monoclinic ZrNbNi$_{2}$ in Pm, No. 6 by r²SCAN -> volume 15.5 Å3/atom
rhombohedral SrMgS$_{2}$ in R$\bar{3}$m, No. 166 by GGA-PBEsol -> elastic stiffness c13 40.88 GPa, elastic stiffness c33 113.6 GPa, elastic stiffness c44 41.66 GPa, Poisson's ratio (Hill) 0.261, longitudinal sound velocity v$_{l}$ (polycrystalline) 5.774 km/s, polycrystalline shear wave velocity 3.283 km/s
tetragonal AlTaO$_{4}$ in P$\bar{4}$m2, No. 115 by rev-vdW-DF2 -> calculated minimum direct band gap 2.997 eV
orthorhombic In$_{4}$PAs$_{3}$ in Cmm2, No. 35, +1.2% equibiaxial strain in (100) by GGA-PBE -> lattice parameter along the a axis 8.606 Å, cell length b 17.54 Å, length of lattice vector c 6.200 Å, calculated density 5.075 g/cm^3, average nearest-neighbor distance 2.642 Å, d$_{min}$(As–first shell) 2.673 Å
GaAs, at 3 gigapascals by LDA -> CBM effective mass 0.04 m₀; vs lab value: GaAs (zincblende, F-43m) at ambient pressure: electron mass 0.068 m_e
HfSn2SiO8 in Cmmm by GGA-PBE -> calculated minimum direct band gap 2.222 eV
cubic PbSnO$_{3}$ in Pm$\bar{3}$m, No. 221, at 20 gigapascals by GGA-PBE -> B$_{0}$ 236 GPa
rhombohedral TiTa$_{2}$NbCo$_{8}$ in R3m, No. 160 by MACE-MPA-0 (machine-learned potential) -> volume 12.7 Å3/atom
trigonal MgZn$_{3}$S$_{2}$Se$_{2}$ in P3m1, No. 156 by HSE06@PBE -> calculated minimum direct band gap 2.441 eV
orthorhombic Ba$_{3}$Fe$_{4}$As$_{4}$ in Pmmm, No. 47 by GGA-PBE -> magnetization M 0.97 μB/atom
hexagonal CsTiCl$_{3}$ in P6$_{3}$/mmc, No. 194 by PW91 (remark: doubtful) -> magnetization M 0.24 μB/atom
willemite-II Si$_{3}$N$_{4}$ by GGA-PBE -> calculated band-gap energy 4.00 eV; vs lab value: Si3N4 (Fd-3m): band gap 4.85 eV (powder, soft X-ray emission and absorption)
monoclinic AlCu$_{2}$InO$_{4}$ in C2/m, No. 12 by LDA -> volume 11.5 Å3/atom
monoclinic Ni$_{8}$Ge$_{5}$Si$_{3}$ in Pm, No. 6, +1.5% shear deformation between [100] and [010] by GGA-PBE -> average nearest-neighbor distance 2.327 Å, d$_{min}$(Ge–first shell) 2.346 Å, d$_{max}$ from Ge to its first coordination shell 2.838 Å
monoclinic HfVO$_{4}$ in Pc, No. 7, +1% equibiaxial strain in (001) by PET-OMat-S (machine-learned potential) -> volume 11.0 Å3/atom
monoclinic Cd$_{7}$HgS$_{8}$ in Cm, No. 8, +2% equibiaxial strain in (010) by GGA-PBEsol -> calculated band-gap energy 0.69 eV